Computed values

| compound | symmetry | system | functional | remark | result | measured |
|---|---|---|---|---|---|---|
| KHgN3O6 | R3 | - | BEEF-vdW | - | theoretical lowest direct band-gap energy E_dir 2.038 eV | - |
| GeI₃ | #148 | - | GW (G₀W₀@r2SCAN) | - | theoretical lowest direct band-gap energy E_dir 4.071 eV | - |
| NaKFrAs | #164 | - | HSE06 | - | theoretical lowest direct band-gap energy E_dir 0.294 eV; Voigt–Reuss–Hill shear modulus 4.39 GPa; aggregate Young's modulus Y (VRH) 10.47 GPa; c11 27.47 GPa; c12 7.14 GPa; c13 2.01 GPa | - |
| KAlSe2 | I4/mcm | - | B3LYP | - | theoretical lowest direct band-gap energy E_dir 4.419 eV; 50th-percentile optical transition energy 7.447 eV | - |
| Sc₂PSbO₈ | #65 | - | DD-r2SCANH | - | theoretical lowest direct band-gap energy E_dir 3.712 eV | - |
| C₆H₁₁NO₅ | #1 | +1% uniaxial strain along [010] | HSE06+D3(BJ) | - | theoretical lowest direct band-gap energy E_dir 6.780 eV | - |
| CI₂Se₄ | #33 | at 4 GPa | HISS | - | theoretical lowest direct band-gap energy E_dir 2.431 eV; hole effective mass (harmonic mean over directions) 1.377 m0 | - |
| ZnCu₂GeSe₄ | #31 | +0.8% biaxial strain in the (100) plane | vdW-DF2 | doubtful: the gap is so narrow that the bands may be crossed or inverted | theoretical lowest direct band-gap energy E_dir 0.182 eV | unstrained ZnCu2GeSe4 (I-4): band gap 1.38 eV (powder, diffuse reflectance) |
| Cu2CdSiSe4 | Pmn21 | - | M05 | - | theoretical lowest direct band-gap energy E_dir 2.594 eV; 50th-percentile optical transition energy 7.013 eV | - |
| MgCu2SiS4 | Pmn21 | - | mBEEF | - | theoretical lowest direct band-gap energy E_dir 2.428 eV | band gap 3.2 eV (powder, UV/Vis/NIR diffuse reflectance) |
| Ga2TeS | P-3m1 | +0.8% uniaxial strain along [1-100] | HSE06+D3 | - | theoretical lowest direct band-gap energy E_dir 0.683 eV; strain energy per atom 0.337 meV atom⁻¹; longitudinal stress in uniaxial tension (+) or compression (−) 0.660 GPa | - |
| MoCu₂Se₄ | #121 | +3.6% shear strain between [100] and [001] | r2SCAN+rVV10 | - | theoretical lowest direct band-gap energy E_dir 1.240 eV | - |
| B4 MgS | - | started as wurtzite | DD-r2SCANH | - | theoretical lowest direct band-gap energy E_dir 5.697 eV | - |
| MgTa2O6 | P42/mnm | -3% biaxial strain in the (001) plane | HSE06 | - | theoretical lowest direct band-gap energy E_dir 4.796 eV; hole effective mass (harmonic mean over directions) 1.679 m0; strain energy per atom 23.71 meV atom⁻¹; average in-plane stress (tensile positive) -11.45 GPa | unstrained MgTa2O6 (P42/mnm): band gap 4.28 eV (absorption edge in optical transmission) |
| Cu₄P₃Te₄ | #2 | - | LAK | - | theoretical lowest direct band-gap energy E_dir 0.954 eV | - |
| Al₄CdAs₂P₂S | #6 | -0.75% biaxial strain in the (001) plane | HSE06 | - | theoretical lowest direct band-gap energy E_dir 2.300 eV; strain energy per atom 1.377 meV atom⁻¹; average in-plane stress (tensile positive) -1.272 GPa | - |